First-principles data

HSE gives Cd2Mg4S5Se (space group P3m1) an a-axis length of 4.089 angstrom, a c lattice constant of 20.01 angstrom, a mass density of 3.217 g cm⁻³, a mean nearest-neighbour distance of 2.485 angstrom, a min. Se–1NN distance of 2.573 angstrom and a largest Se–ligand distance in the first coordination shell of 2.600 angstrom.

r²SCAN predicts that monoclinic AgWSr$_{2}$O$_{6}$ (space group C2/m) has an a-axis length of 10.26 angstrom, a length of lattice vector b of 5.571 angstrom, a c lattice constant of 5.647 angstrom, a mass density of 6.747 g cm⁻³, a mean nearest-neighbour distance of 2.052 angstrom and a cell angle beta (conventional cell) of 120.9 °.

r²SCAN gives Sr3TiFe2O9 (space group P4/mmm) (-0.8% uniaxial strain along [110]) an a-axis length of 3.853 angstrom, a c lattice constant of 11.61 angstrom, a mass density of 5.458 g cm⁻³, a mean nearest-neighbour distance of 2.080 angstrom, a min. Ti–1NN distance of 1.926 angstrom and a largest Ti–ligand distance in the first coordination shell of 1.971 angstrom.

GGA-PBEsol gives tetragonal Al$_{2}$Pd$_{5}$U (space group I4/mmm) ((110) biaxial strain, ε = +1.5%) an a-axis length of 4.125 angstrom, a c lattice constant of 14.90 angstrom, a mass density of 10.80 g cm⁻³, a mean nearest-neighbour distance of 2.654 angstrom, a min. Pd–1NN distance of 2.581 angstrom and a largest Pd–ligand distance in the first coordination shell of 3.206 angstrom.

GGA-PBEsol predicts that monoclinic Pd$_{2}$Pt$_{3}$Fe$_{4}$ (space group C2/m) has an a-axis length of 8.379 angstrom, a length of lattice vector b of 3.806 angstrom, a c lattice constant of 7.979 angstrom, a mass density of 13.91 g cm⁻³, a mean nearest-neighbour distance of 2.612 angstrom and a cell angle beta (conventional cell) of 106.6 °.

r²SCAN predicts that orthorhombic MoN (space group Pnma) has an a-axis length of 5.633 angstrom, a length of lattice vector b of 2.855 angstrom, a c lattice constant of 5.022 angstrom, a mass density of 9.043 g cm⁻³ and a mean nearest-neighbour distance of 2.153 angstrom. When MoN (hexagonal) is measured, the density is 9.18 g/cm³ (theoretical density).

r²SCAN gives trigonal Ga$_{2}$NiRh$_{3}$ (space group P$\bar{3}$m1) (uniaxial strain ∥ [1$\bar{1}$00]: -2%) an a-axis length of 4.154 angstrom, a c lattice constant of 5.187 angstrom, a mass density of 10.71 g cm⁻³, a mean nearest-neighbour distance of 2.523 angstrom, a min. Rh–1NN distance of 2.503 angstrom and a largest Rh–ligand distance in the first coordination shell of 3.039 angstrom.

GGA-PBEsol predicts that cubic YLa$_{6}$Se$_{8}$ (space group Fm$\bar{3}$m) has an a-axis length of 11.97 angstrom, a mass density of 6.013 g cm⁻³ and a mean nearest-neighbour distance of 2.947 angstrom.

GGA-PBEsol gives FeS2I (space group C2/m) (+1.5% biaxial strain in the (001) plane) an a-axis length of 6.104 angstrom, a length of lattice vector b of 3.529 angstrom, a c lattice constant of 7.634 angstrom, a mass density of 5.177 g cm⁻³, a mean nearest-neighbour distance of 2.372 angstrom and a min. Fe–1NN distance of 2.276 angstrom.

r²SCAN gives rhombohedral Zn$_{2}$CdMgO$_{4}$ (space group R3m) an a-axis length of 3.291 angstrom, a c lattice constant of 32.94 angstrom, a mass density of 5.344 g cm⁻³, a mean nearest-neighbour distance of 1.986 angstrom, a min. Mg–1NN distance of 1.960 angstrom and a largest Mg–ligand distance in the first coordination shell of 1.992 angstrom.

r²SCAN gives A15 PtMo$_{3}$ (at a pressure of 20 GPa) an a-axis length of 4.888 angstrom, a mass density of 13.73 g cm⁻³, a mean nearest-neighbour distance of 2.516 angstrom, a min. Pt–1NN distance of 2.733 angstrom, a largest Pt–ligand distance in the first coordination shell of 2.733 angstrom and a relative change in volume ΔV/V$_{0}$ of -6.000 %. When PtMo3 (A15, Pm-3n) at ambient pressure is measured, a = 4.989 Å.

r²SCAN predicts that rhombohedral Cr$_{2}$Ti$_{2}$HfN$_{5}$ (space group R3m) ((10$\bar{1}$0) biaxial strain, ε = -2.4%) has an a-axis length of 3.058 angstrom, a c lattice constant of 35.41 angstrom, a mass density of 7.945 g cm⁻³, a mean nearest-neighbour distance of 2.078 angstrom, a min. Cr–1NN distance of 2.035 angstrom and a largest Cr–ligand distance in the first coordination shell of 2.125 angstrom.

r²SCAN gives tetragonal CrMo$_{4}$ (space group I4/m) an a-axis length of 6.929 angstrom, a c lattice constant of 3.101 angstrom, a mass density of 9.721 g cm⁻³ and a mean nearest-neighbour distance of 2.661 angstrom.

GGA-PBEsol gives tetragonal Li$_{2}$CN$_{2}$ (space group I4/mmm) ((001) biaxial strain, ε = -0.5%) an a-axis length of 3.640 angstrom, a c lattice constant of 8.721 angstrom, a mass density of 1.550 g cm⁻³, a mean nearest-neighbour distance of 1.561 angstrom, a min. N–1NN distance of 1.235 angstrom and a largest N–ligand distance in the first coordination shell of 1.235 angstrom. In experiments on unstrained Li2CN2 (I4/mmm), a = 3.687, c = 8.668 Å (X-ray diffraction). In experiments on unstrained Li2CN2 (tetragonal, I4/mmm), the density is 1.51 g/cm³.

r²SCAN gives tetragonal Pd$_{4}$Sr$_{2}$As$_{3}$ (space group I$\bar{4}$m2) an a-axis length of 4.338 angstrom, a c lattice constant of 19.95 angstrom, a mass density of 7.304 g cm⁻³, a mean nearest-neighbour distance of 2.657 angstrom, a min. Sr–1NN distance of 3.255 angstrom and a largest Sr–ligand distance in the first coordination shell of 3.503 angstrom.

r²SCAN predicts that hexagonal SnPbAg$_{2}$O$_{4}$ (space group P$\bar{6}$m2) (at a pressure of 3 GPa) has an a-axis length of 3.900 angstrom, a c lattice constant of 9.870 angstrom, a mass density of 7.735 g cm⁻³, a mean nearest-neighbour distance of 2.150 angstrom and a relative change in volume ΔV/V$_{0}$ of -2.972 %.